First-principles data

When Al0.5Ga1.5O3 (alloy, monoclinic beta, C2/m) is measured, the band gap is 5.15 eV (film, XPS energy loss onset).
Task: estimate the DFT-PBEsol result for AlGa3O6 (R32, No. 155) (R32 order with 50% unlike pairs).
Answer: computed Eg 3.29 eV

Task: estimate the SCAN result for Ga8PAs7 (Cm, No. 8).
Answer: directionally averaged hole effective mass (harmonic mean) 0.087 m_e

When unstrained Sn6SiO8 (P63mc) is measured, the volume is 18.77 Å³/atom (diffraction).
Task: estimate the DFT-PBE result for Sn6SiO8 (P6_3mc, No. 186) (-1% uniaxial strain along [0001]).
Answer: volume per atom 19.0 Å³/atom

Q: What does DFT-PBEsol give for SrZn13 (Fm-3c) (-1% biaxial strain in the (001) plane)?
A: The DOS near EF (about ±0.4 eV) is 0.154 states/eV per atom, the strain energy Es is 2.454 meV per atom and the average in-plane stress (σxx + σyy)/2 (tensile > 0) is -2.114 GPa.

Q: What does DFT (r2SCAN) give for ZnCoO2 (P3m1, No. 156) (remark: not the ground state; doubtful: it includes the strain energy of another functional's geometry)?
A: The formation energy from the elements is -1.38 eV atom⁻¹.

Q: What does rev-vdW-DF2 give for Bi2RuFeO6 (Pmm2) (-0.5% biaxial strain in the (100) plane) (remark: doubtful)?
A: The DOS near EF (about ±0.2 eV) is 0.373 states/eV per atom, the spin polarization P close to the Fermi level is -59.76 %, the maximum site-projected spin moment is 3.518 μ_B, the strain energy Es is 0.358 meV per atom and the average in-plane stress (σxx + σyy)/2 (tensile > 0) is -0.625 GPa.

Task: estimate the PW91 result for B1 MgO.
Answer: me* 0.33 m_e

Q: What does DFT-PBEsol give for ZnMg2O3 (Immm, No. 71) (+1.5% biaxial strain in the (001) plane) (remark: doubtful)?
A: The directionally averaged hole effective mass (harmonic mean) is 2.422 m_e.